DFT results

crystal  symmetry  system  functional  remark  result  lab value
In3P2Sb  Imm2  -  PET-OMat-S (machine-learned potential)  -  mean atomic volume 29.5 Å³/atom  -
vacancy-ordered double perovskite Cs2SnCl6  Fm-3m  point defect v_Cl (q = 0), supercell of 36 atoms  PBE  -  average nearest-neighbor outward relaxation at the defect site 0.025 angstrom; maximum host-atom displacement 0.205 angstrom  -
MnZn5O6  P3m1  -  HSEsol  -  maximum atom-resolved spin moment 4.505 μ_B  -
PtGe2  Pnnm  (0 0 1) surface, 5.8 Å thick  PBE  -  density of states within about 0.2 eV of the Fermi energy 0.502 states/eV per atom  -
Nb2VB3  I4/mmm  -  PBEsol  -  density of states within about 0.4 eV of the Fermi energy 0.244 states/eV per atom  -
NaN3  C2/m  (1 0 0) surface, 17.7 Å thick  r2SCAN+D3(BJ)  -  valence band maximum below the vacuum level 5.74 eV  -
CrMo5Si2  P-4m2  -  LDA  doubtful: it includes the strain energy of another functional's geometry  formation energy -0.27 eV per atom  -
hexagonal CdS  -  (10-10) surface, 3.6 Å thick  AM05  doubtful  electron work function 6.24 eV  CdS (P63mc): work function = 4.7 eV
CsCl-type CsI  Pm-3m  (1 1 0) surface, 12.7 Å thick  PBEsol  -  valence band maximum below the vacuum level 4.97 eV  CsI (Pm-3m): ionisation energy = 6.4 eV (photoemission threshold)
RuIr  P-6m2  (11-20) surface, 4.1 Å thick  PBEsol  -  electron work function 4.90 eV  -
Si2CN4  Aea2  (100) surface, 8.3 Å film  HSE06@PBE  -  calculated bandgap energy 5.04 eV  -
Ti2GaAl  Pmmm  -  MACE-MPA-0 (machine-learned potential)  -  formation energy -0.44 eV per atom  -
TiMoS2Se2  P3m1  neutral Mo interstitial, 24-atom cell, from the pure elements  rVV10  -  E_f 0.33 eV  -
β-SiC  -  -  PBEsol  -  mean atomic volume 10.3 Å³/atom  volume = 10.35 Å³/atom (diffraction)
Al2InGa3P6  Cm  -  PET-MAD-S 1.6 (machine-learned potential)  -  G_VRH 44.52 GPa; polycrystalline Young's modulus (Hill) 111.8 GPa; highest phonon frequency at q = 0 for the cell used in the calculation 441.6 cm-1; formation energy referenced to the Cm phases of InGaP2 and AlGaP2 5.168 meV atom⁻¹  -
Sn6Ge3Si5  P1  point defect Mg_Sn (site 5 of 6), 1/12 substitution  PBE  -  density of states within about 0.4 eV of the Fermi energy 0.168 states/eV per atom  -